{"formula": "half-Heusler ErAuSn", "sg": "F-43m, cubic", "case": "neutral Er vacancy (VEr), 24-site supercell", "xc": "DFT-PBEsol", "electronic DOS in a window of about ±0.4 eV centered on the Fermi energy [states/eV per atom]": 1.899, "electron spin polarization in an energy window around EF [%]": -72.29, "net spin magnetisation per cell [μ_B]": 18.73, "largest local spin magnetic moment μ_spin [μ_B]": 2.579}
{"formula": "IrRhCuSi", "sg": "F-43m", "case": "neutral Cu-on-Rh antisite, 32-atom cell", "xc": "SCAN+rVV10", "remark": "doubtful: the average over energy may be far from the value at the Fermi level itself, and can even change the other way", "electronic DOS in a window of about ±0.4 eV centered on the Fermi energy [states/eV per atom]": 0.349}
{"formula": "HfWAs2", "sg": "Pmc21, orthorhombic", "xc": "DFT-PBEsol", "electronic DOS in a window of about ±0.4 eV centered on the Fermi energy [states/eV per atom]": 0.382}
{"formula": "Ti3CuZn2", "sg": "P4/mmm, tetragonal", "xc": "DFT (r2SCAN)", "electronic DOS in a window of about ±0.4 eV centered on the Fermi energy [states/eV per atom]": 1.065}
{"formula": "TiV3O6", "sg": "R3m", "xc": "r²SCAN+rVV10", "remark": "doubtful: the cells may be in different spin or electronic states, so their differences needn't come from the stated change", "electronic DOS in a window of about ±0.4 eV centered on the Fermi energy [states/eV per atom]": 0.385}
{"formula": "Ta2Nb3VN6", "sg": "P-6m2, hexagonal", "case": "Pb incorporated on the Nb sublattice (Pb_Nb) (site 2 of 2), substitution level 1/12", "xc": "hybrid DFT (HSE06)", "electronic DOS in a window of about ±0.4 eV centered on the Fermi energy [states/eV per atom]": 0.204}
{"formula": "SrCu2O3", "sg": "Cmmm", "case": "Bi substituting for Cu, 1 in 12", "xc": "optPBE-vdW", "electronic DOS in a window of about ±0.4 eV centered on the Fermi energy [states/eV per atom]": 0.298}
{"formula": "VSb3Se8", "sg": "R-3m, rhombohedral", "xc": "HSE06+D3(BJ)", "electronic DOS in a window of about ±0.4 eV centered on the Fermi energy [states/eV per atom]": 0.148, "electron spin polarization in an energy window around EF [%]": -51.69, "largest local spin magnetic moment μ_spin [μ_B]": 2.072}
{"formula": "famatinite-type Cu3AsSe4", "xc": "BEEF-vdW", "electronic DOS in a window of about ±0.4 eV centered on the Fermi energy [states/eV per atom]": 0.380}
{"formula": "TaPd6Zn", "sg": "P4/mmm, tetragonal", "case": "neutral Pd on the Ta site (PdTa), 32-site supercell", "xc": "DFT (r2SCAN)", "electronic DOS in a window of about ±0.4 eV centered on the Fermi energy [states/eV per atom]": 0.689}
{"formula": "Sr3Pd2As3", "sg": "P21/m", "case": "neutral Sr vacancy (9-fold site), 32-atom cell", "xc": "OFR2", "electronic DOS in a window of about ±0.4 eV centered on the Fermi energy [states/eV per atom]": 0.452}
{"formula": "V10Mn", "sg": "C2/m, monoclinic", "xc": "DFT-PBEsol", "electronic DOS in a window of about ±0.4 eV centered on the Fermi energy [states/eV per atom]": 1.391, "G_Hill [GPa]": 39.87, "modulus of elasticity (Hill average) [GPa]": 112.4, "Poisson's ratio νH in the Hill approximation": 0.409, "speed of sound (longitudinal, polycrystalline) [km s⁻¹]": 6.211, "polycrystalline transverse sound velocity [km s⁻¹]": 2.431}
{"formula": "NbMo2Se2Te4", "sg": "P3m1, trigonal", "case": "Sb incorporated on the Te sublattice (SbTe) (site 3 of 4), substitution level 1/16", "xc": "r²SCAN+rVV10", "remark": "doubtful: the cells may differ in a second way, such as a distortion that only some of them made, so their differences needn't come from the stated change", "electronic DOS in a window of about ±0.4 eV centered on the Fermi energy [states/eV per atom]": 0.528}
{"formula": "Y2Ni4AlSi3", "sg": "C222, orthorhombic", "xc": "r²SCAN+SOC", "electronic DOS in a window of about ±0.4 eV centered on the Fermi energy [states/eV per atom]": 0.562}
{"formula": "L12 ZrPt3", "sg": "Pm-3m, cubic", "xc": "WC", "electronic DOS in a window of about ±0.4 eV centered on the Fermi energy [states/eV per atom]": 0.316}
{"formula": "hexagonal close-packed Ni", "xc": "WC", "electronic DOS in a window of about ±0.4 eV centered on the Fermi energy [states/eV per atom]": 1.667, "electron spin polarization in an energy window around EF [%]": -67.85, "largest local spin magnetic moment μ_spin [μ_B]": 0.639, "measured": "Ni (Fm-3m): ordered moment 0.6 μB (for Ni, reduced to saturation at 0 K)"}
{"formula": "ZrNbV4", "sg": "F-43m, cubic", "xc": "LAK", "electronic DOS in a window of about ±0.4 eV centered on the Fermi energy [states/eV per atom]": 1.644}
{"formula": "Nb6TeSe", "sg": "Pm-3", "xc": "DFT (r2SCAN)", "electronic DOS in a window of about ±0.4 eV centered on the Fermi energy [states/eV per atom]": 0.523, "G_Hill [GPa]": 86.41, "modulus of elasticity (Hill average) [GPa]": 221.9, "alloy formation enthalpy from the Pm-3n parent compounds Nb3Te and Nb3Se [meV/atom]": 19.09, "Poisson's ratio νH in the Hill approximation": 0.284, "speed of sound (longitudinal, polycrystalline) [km s⁻¹]": 5.644}
{"formula": "Pt3Cu2", "sg": "R-3m, rhombohedral", "case": "neutral Cu vacancy (VCu), 35-site supercell", "xc": "DFT (r2SCAN)", "electronic DOS in a window of about ±0.4 eV centered on the Fermi energy [states/eV per atom]": 0.820}
{"formula": "RhSi2", "sg": "Cmce, orthorhombic", "case": "neutral Si self-interstitial (Si_i), 48-site supercell", "xc": "DFT (r2SCAN)", "electronic DOS in a window of about ±0.4 eV centered on the Fermi energy [states/eV per atom]": 0.250}
{"formula": "Co2B", "sg": "I4/mcm, tetragonal", "xc": "hybrid DFT (HSE06)", "electronic DOS in a window of about ±0.4 eV centered on the Fermi energy [states/eV per atom]": 0.228, "electron spin polarization in an energy window around EF [%]": -26.24, "largest local spin magnetic moment μ_spin [μ_B]": 1.653, "measured": "ordered moment 0.76 μB (tetragonal I4/mcm, for Co, magnetization)"}
{"formula": "Y8As3PS3", "sg": "R-3m, rhombohedral", "case": "neutral P self-interstitial (P_i), 30-site supercell", "xc": "hybrid DFT (HSE06)", "electronic DOS in a window of about ±0.4 eV centered on the Fermi energy [states/eV per atom]": 0.283}
{"formula": "Si11C3", "sg": "Cm, monoclinic", "case": "neutral H interstitial defect (H_i), 42-site supercell", "xc": "DFT-PBEsol", "electronic DOS in a window of about ±0.4 eV centered on the Fermi energy [states/eV per atom]": 0.182}
{"formula": "Ti2MoAl5", "sg": "P4/mmm, tetragonal", "case": "neutral Mo on the Ti site (MoTi) (site 2 of 2), 32-site supercell", "xc": "DFT (LDA)", "electronic DOS in a window of about ±0.4 eV centered on the Fermi energy [states/eV per atom]": 0.701}
{"formula": "Mg2La3In4", "sg": "C2/m, monoclinic", "case": "neutral Mg on the In site (MgIn) (3-fold site), 36-site supercell", "xc": "DFT (r2SCAN)", "electronic DOS in a window of about ±0.4 eV centered on the Fermi energy [states/eV per atom]": 0.605}
{"formula": "Ca2AuCuP2", "sg": "P-6m2, hexagonal", "case": "neutral Au on the Ca site (AuCa), 24-site supercell", "xc": "DFT (r2SCAN)", "remark": "doubtful: the average over energy may be far from the value at the Fermi level itself, and can even change the other way", "electronic DOS in a window of about ±0.4 eV centered on the Fermi energy [states/eV per atom]": 0.110}
{"formula": "Y4SiSeS2", "sg": "P2/m, monoclinic", "case": "neutral S vacancy (VS) (site 2 of 2), 32-site supercell", "xc": "rev-vdW-DF2", "electronic DOS in a window of about ±0.4 eV centered on the Fermi energy [states/eV per atom]": 0.351}
{"formula": "HfCoIn5", "sg": "P4/mmm", "case": "neutral Hf-on-Co antisite, 28-atom cell", "xc": "HISS", "electronic DOS in a window of about ±0.4 eV centered on the Fermi energy [states/eV per atom]": 0.374}
{"formula": "LaMn4Al8", "sg": "C2/m, monoclinic", "case": "Zn incorporated on the Al sublattice (ZnAl) (10-fold site), substitution level 1/16", "xc": "HSE12s", "remark": "not the ground state", "electronic DOS in a window of about ±0.4 eV centered on the Fermi energy [states/eV per atom]": 0.331, "electron spin polarization in an energy window around EF [%]": -28.88, "net spin magnetisation per cell [μ_B]": 30.55, "largest local spin magnetic moment μ_spin [μ_B]": 4.245}
{"formula": "TiTa2V3C3", "sg": "P3m1, trigonal", "xc": "WC", "electronic DOS in a window of about ±0.4 eV centered on the Fermi energy [states/eV per atom]": 0.651}
{"formula": "LuAgSn", "sg": "P31m", "xc": "DFT-PBEsol", "electronic DOS in a window of about ±0.4 eV centered on the Fermi energy [states/eV per atom]": 0.193}
{"formula": "Zr2TaAu2", "sg": "I4/mmm, tetragonal", "xc": "r²SCAN+SOC", "electronic DOS in a window of about ±0.4 eV centered on the Fermi energy [states/eV per atom]": 0.860}